Calculations on CaFe4Sb12 [Im-3] with revPBE yield a spin moment at the Fe site of 0.65 μ_B.
Calculations on chalcocyanite (copper sulfate) with r2SCANh yield a calculated band-gap energy of 2.82 eV.
Calculations on α-zinc phosphide (at the r2SCAN geometry) with G₀W₀@HSE06 yield a calculated band-gap energy of 1.42 eV. When it is measured, the band gap is 1.5 eV (300 K, direct).
Calculations on cubic NbRh$_{3}$ [Pm$\bar{3}$m] with r2SCAN+D3 yield a ΔE$_{f}$ of -0.58 eV atom⁻¹.
With vdW-DF3-opt2, we obtain for B2 CoAl [Pm-3m] an orientation-averaged shear modulus G of 122 GPa, an isotropic Young's modulus of 301 GPa, an orientation-averaged Poisson's ratio of 0.233, an elastic constant C$_{11}$ of 314 GPa, an elastic constant C$_{12}$ of 125 GPa and an elastic constant C$_{13}$ of 125 GPa. Experiment gives it a Young's modulus of 294 GPa (B2).
With HSEsol, we obtain for orthorhombic Cs$_{2}$AgF$_{4}$ [Cmce] a ΔE$_{f}$ of -2.17 eV atom⁻¹.
With PBE, we obtain for hexagonal Ce$_{3}$Ga$_{3}$Ge$_{2}$O$_{10}$S$_{3}$ [P$\bar{6}$2c] a ΔE$_{f}$ of -2.07 eV atom⁻¹.
Calculations on hexagonal terbium indate [P6$_{3}$cm] with AM05 yield a cell volume per atom of 14.0 Å^3/atom. Measurements on TbInO3 (P63cm) find a volume of 14.14 Å³/atom (273 K, diffraction).
With PET-MAD (a learned potential that was trained on r2SCAN), at its own relaxed structure and not DFT's, we obtain for hexagonal LaCu$_{2}$ [P6/mmm] a cell volume per atom of 20.4 Å^3/atom. When LaCu2 (P6/mmm) is measured, the volume is 20.76 Å³/atom (diffraction).
With vdW-DF-cx, we obtain for half-Heusler titanium nickel tin an orientation-averaged shear modulus G of 73.0 GPa, an isotropic Young's modulus of 186 GPa, an orientation-averaged Poisson's ratio of 0.274, an elastic constant C$_{11}$ of 241 GPa, an elastic constant C$_{12}$ of 84.8 GPa and an elastic constant C$_{13}$ of 84.8 GPa. Experimentally, it has a shear modulus of 67.5 GPa (half-Heusler, isotropic polycrystal, printed as c44, RUS), a Young's modulus of 171.6 GPa (half-Heusler, polycrystal, RUS) and a Poisson's ratio of 0.271 (half-Heusler, polycrystal, hot-pressed).
Calculations on β-NiGa with AM05 yield a cell volume per atom of 11.8 Å^3/atom. As measured, NiGa (Pm-3m) has a volume of 12.02 Å³/atom (diffraction).
Calculations on tetragonal Cs$_{5}$P$_{5}$Se$_{12}$ [P$\bar{4}$] with PBE yield a cell volume per atom of 36.3 Å^3/atom. As measured, Cs5P5Se12 (P-4) has a volume of 33.46 Å³/atom (292 K, diffraction).
Calculations on CdCl2-type nickel iodide with HSEsol yield a calculated smallest direct gap of 2.36 eV. Experiment gives NiI2 (P-3m1) a band gap of 1.65 eV (film, 1 layer, 5 K, scanning tunnelling spectroscopy).
With r2SCAN+rVV10, we obtain for ilmenite iron(II) titanate a length of lattice vector a of 5.074 Å and a unit cell dimension c of 13.700 Å. As measured, it has a = 5.093, c = 14.055 Å (ilmenite, 298 K, X-ray diffraction).
With r2SCAN+rVV10, we obtain for tetragonal Nb$_{5}$Ge$_{3}$ a ΔE$_{f}$ of -0.57 eV atom⁻¹.
With r2SCAN0, we obtain for orthorhombic lithium metagermanate [Cmc2$_{1}$] a total (electronic + ionic) dielectric constant of 6.2. When it is measured, the static permittivity is 9.5 (single crystal, SAW substrate).
With PBE0, Reuss's bound, as under hydrostatic pressure, we obtain for calcite CaCO3 [R-3c] an incompressibility of 76 GPa. When CaCO3 (R-3c) is measured, the bulk modulus is 74.8 GPa (calcite, isotropic polycrystal average).
With HSEsol, we obtain for orthorhombic potassium trihydrogen selenite [Pbcn] a length of lattice vector a of 16.011 Å, a b-axis lattice constant of 6.250 Å and a unit cell dimension c of 6.303 Å.
Calculations on monoclinic AlVTe$_{2}$O$_{8}$ [P2$_{1}$/c] with B3LYP yield a length of lattice vector a of 8.473 Å, a b-axis lattice constant of 4.881 Å, a unit cell dimension c of 17.882 Å and a lattice angle β of 112.05 deg. Measurements on it find a = 7.935 Å (298 K, X-ray diffraction, on the paper's own axes).
Calculations on orthorhombic molybdenum diiodide [Cmce] with r2SCAN0 yield a length of lattice vector a of 16.718 Å, a b-axis lattice constant of 12.736 Å and a unit cell dimension c of 12.729 Å. Experimentally, it has a = 15.803, b = 12.562, c = 12.562 Å (diffraction, on the paper's own axes).
Calculations on SmRh2 [Fd-3m] with MS2 yield a ΔE$_{f}$ of -0.66 eV atom⁻¹. When it is measured, the formation enthalpy is -197 kJ/mol (by direct synthesis calorimetry).
Calculations on stolzite (lead tungstate) with r2SCAN yield an incompressibility of 75 GPa. Measurements on it find a bulk modulus of 66 GPa (powder, equation of state fitted to measured pressure-volume data).
Calculations on CoGa2O4 [Imma] with revPBE+D3 (remark: D3 may have made this false) yield a length of lattice vector a of 5.765 Å, a b-axis lattice constant of 5.985 Å and a unit cell dimension c of 8.460 Å.
With AM05, we obtain for monoclinic K$_{2}$EuGeSe$_{5}$ [P2$_{1}$/c] a cell volume per atom of 28.8 Å^3/atom. Measurements on it find a volume of 29.22 Å³/atom (167 K, diffraction).
With PBEsol, we obtain for Bi2MoO6 [P21/c] a high-frequency relative permittivity of 5.78.
Calculations on hexagonal Mn$_{3}$Sn [P6$_{3}$/mmc] with PBE yield a longitudinal sound velocity of 4.71 km/s, a shear wave velocity of 2.57 km/s and a θ$_{D}$ of 347 K.
With AM05, we obtain for rhombohedral manganese bismuth telluride [R$\bar{3}$m] an incompressibility of 20 GPa.
Calculations on orthorhombic strontium tetraborate [Pmn2$_{1}$] with vdW-DF-cx yield a cell volume per atom of 8.4 Å^3/atom. When it is measured, the volume is 8.42 Å³/atom (diffraction).
Calculations on C15 HfV2 [Fd-3m] with PBEsol yield an elastic constant C$_{33}$ of 163 GPa, an elastic constant C$_{44}$ of 2.3 GPa and an elastic constant C$_{66}$ of 2.3 GPa. As measured, HfV2 (Fd-3m) has a C44 of 17 GPa (Laves C15, 200 K).
Calculations on chalcopyrite silver gallium selenide [I$\bar{4}$2d] with PBE0 yield a calculated smallest direct gap of 2.01 eV. In the lab, it shows a band gap of 1.7 eV (optical absorption edge).
Calculations on δ-tantalum nitride with r2SCAN+rVV10 yield an energy of cohesion of 7.61 eV atom⁻¹. In the lab, TaN (hexagonal, P-62m) shows a cohesive energy of 7.8 eV per atom (atomization enthalpy at 298 K, thermochemical cycle).
With r2SCAN, we obtain for trigonal Cs$_{3}$Bi$_{2}$I$_{6}$Cl$_{3}$ [P$\bar{3}$m1] a cell volume per atom of 43.5 Å^3/atom.